1. hexagonal InGaO$_3$, +0.75% shear strain between [0001] and [11-20]: HSE calculated bandgap energy 3.28 eV; vs observed: unstrained InGaO3 (β-Ga2O3 type, C2/m): band gap = 3.3 eV (approximate)
2. hexagonal RbCaCO$_3$F in No. 187, on the lattice of RbSrCO3F: HSE calculated bandgap energy 5.76 eV
3. cubic MgZr$_2$In in No. 225: HSE calculated bandgap energy 0.00 eV
4. Hf2V3Co in R-3m, -1% uniaxial strain along [11-20]: HSE calculated bandgap energy 0.00 eV
5. tetragonal NiCo$_4$ in No. 87: HSE03 calculated bandgap energy 0.00 eV
6. trigonal ScInGaN$_3$ in No. 156, at 3 GPa: QSGW calculated bandgap energy 3.25 eV
7. monoclinic Ag$_4$Au$_4$Se$_3$S in No. 8: evGW0@r2SCAN calculated bandgap energy 1.29 eV
8. trigonal Ba$_3$SrTa$_2$O$_9$ in No. 164: HSE calculated bandgap energy 4.94 eV
9. rhombohedral MgAl$_2$GeO$_6$ in No. 146, on the lattice of MgAl2SnO6: HSE calculated bandgap energy 5.61 eV
10. HfZr2VN4 in P2/m, on the lattice of HfZr2TaN4: HSE calculated bandgap energy 0.00 eV
11. rhombohedral thallium(I) hexafluoroantimonate (TlSbF$_6$) in No. 166: DD-RSH-CAM calculated bandgap energy 7.91 eV
12. rhombohedral Cu$_3$TaSe$_3$Te in No. 160: RS-DDH calculated bandgap energy 2.28 eV
13. post-perovskite magnesium metagermanate: r2SCAN-L calculated bandgap energy 3.08 eV; vs observed: MgGeO3 (Pbca): optical gap = 5.68 eV (polycrystal, 295 K, diffuse reflectance)
14. Ag4Al3 in Immm, -1% biaxial strain in the (001) plane: HSE calculated bandgap energy 0.00 eV
15. rhombohedral Ba$_2$AgCu in No. 160, -2% biaxial strain in the (11-20) plane: HSE calculated bandgap energy 0.00 eV
16. orthorhombic CoCuCrS$_4$ in No. 16: PBEsol+SOC calculated bandgap energy 0.00 eV
17. KTlIn2Cl4 in P2/m, on the lattice of RbTlIn2Cl4: GW (G₀W₀@HSE06) calculated bandgap energy 3.72 eV
18. trigonal Ga$_5$Al$_3$N$_8$ in No. 156: r²SCAN calculated bandgap energy 2.94 eV
19. trigonal Rb$_2$LiAlF$_6$ in No. 164: MS2 calculated bandgap energy 7.53 eV
20. tetragonal beryllium telluride (BeTe) in No. 136, -1% uniaxial strain along [110]: AM05 calculated bandgap energy 1.90 eV; vs observed: unstrained BeTe (F-43m): band gap = 2.8 eV (indirect)
21. TiIrRh2 in P4/mmm: HSE calculated bandgap energy 0.00 eV
22. hexagonal scandium monosulphide (ScS) in No. 194: MS-B86bl calculated bandgap energy 0.00 eV; vs observed: ScS (Fm-3m): band gap = 0 eV (metallic, no gap)
23. tetragonal AgTlSiSe$_4$ in No. 82: HSE calculated bandgap energy 1.57 eV
24. L-Mg$_2$NF, at 5 GPa: HSE calculated bandgap energy 3.78 eV